DFT results

Task: estimate the DFT-r2SCAN result for MgB<sub>4</sub> (space group Pnma) (+2.4% (100) biaxial strain, out-of-plane dimension fixed).
Answer: calculated bandgap 0.41 eV

Q: What does DFT-HSE06 give for MgAu<sub>5</sub> (space group P-62m)?
A: The calculated bandgap is 0.00 eV.

Q: What does r2SCAN-L give for CrPt<sub>5</sub>P (space group P4/mmm) (magnetic moments reversed on every other (001) plane)?
A: The calculated bandgap is 0.00 eV.

Task: estimate the GLLB-SC result for Ga5Al3P8 (space group Amm2).
Answer: calculated bandgap 2.68 eV

Q: What does PBEsol+DMFT give for RhNi<sub>2</sub>Cu<sub>5</sub> (space group C2/m)?
A: The calculated bandgap is 0.00 eV.

Task: estimate the DFT-HSE06 result for Ca<sub>2</sub>CdPSb (space group Cmc2<sub>1</sub>) (under uniaxial strain of +1% in the [100] direction, other dimensions fixed).
Answer: calculated bandgap 1.41 eV

Q: What does r2SCAN-L give for GaAs5 (space group Cc)?
A: The calculated bandgap is 0.45 eV.

Q: What does LDA (VWN) give for HfPdCuIn (space group F-43m)?
A: The calculated bandgap is 0.00 eV.

Task: estimate the LC-ωPBE result for Cd<sub>4</sub>OS<sub>3</sub> (space group Pmn2<sub>1</sub>).
Answer: calculated bandgap 6.71 eV

Task: estimate the PBEsol+DMFT result for ZnMoCl<sub>6</sub> (space group R-3).
Answer: calculated bandgap 0.00 eV

Q: What does DFT-HSE06 give for IrCo<sub>2</sub>AgAl<sub>4</sub> (space group C2)?
A: The calculated bandgap is 0.00 eV.

Q: What does GW (G0W0@PBEsol) give for Cs<sub>2</sub>PdHgBr<sub>6</sub> (space group I4/mmm)?
A: The calculated bandgap is 2.22 eV.

Task: estimate the rev-vdW-DF2 result for ordered GeSe<sub>0.75</sub>Te<sub>0.25</sub> (space group Pm) (+1.6% uniaxial deformation along [010]).
Answer: calculated bandgap 0.47 eV

Task: estimate the DFT-r2SCAN result for Hf<sub>3</sub>Ni<sub>3</sub>Ge<sub>2</sub>Si (space group P-62m) (+3.6% (10-10) biaxial strain, out-of-plane dimension fixed).
Answer: calculated bandgap 0.00 eV

Q: What does mBEEF give for CsMg4SbBi2 (space group P4/mmm)?
A: The calculated bandgap is 1.03 eV.

Task: estimate the r2SCAN+D3(BJ) result for SiSe<sub>2</sub> (space group Pa-3).
Answer: calculated bandgap 0.00 eV
Experiment gives SiSe2 (phase not stated) a band gap of 2.4 eV.

Q: What does DFT-r2SCAN give for cubic V<sub>3</sub>Si (+1% uniaxial deformation along [110])?
A: The calculated bandgap is 0.00 eV.
As measured, unstrained V3Si (Pm-3n) has a band gap of 0 eV (a metal, no gap).

Task: estimate the DFT-HSE06 result for ordered LaP<sub>0.5</sub>As<sub>0.5</sub> (space group P4/mmm) (remark: doubtful: the gap is so narrow that the bands may be crossed or inverted).
Answer: calculated bandgap 0.04 eV

Q: What does HSE06+D3(BJ) give for C<sub>14</sub>N<sub>2</sub>H<sub>6</sub>SeS (space group P1) (under an applied pressure of 3 GPa)?
A: The calculated bandgap is 2.12 eV.

Q: What does SCAN give for TiPt<sub>3</sub>SiGe (space group P-6m2)?
A: The calculated bandgap is 0.00 eV.

Q: What does DFT-r2SCAN give for Ag4Pt4Bi (space group I4/mmm)?
A: The calculated bandgap is 0.00 eV.

Task: estimate the r2SCAN+D3(BJ) result for orthorhombic Ti<sub>3</sub>Sn.
Answer: calculated bandgap 0.00 eV

Q: What does GLLB-SC give for Ga2AlN3 (space group P3m1)?
A: The calculated bandgap is 4.00 eV.
In the lab, Ga2AlN3 (alloy, P63mc) shows a band gap of 4.09 eV (film, photoluminescence peak).

Q: What does HSEsol give for TaFeTe<sub>2</sub> (space group P3m1) (↑↑↓ spin order)?
A: The calculated bandgap is 0.00 eV.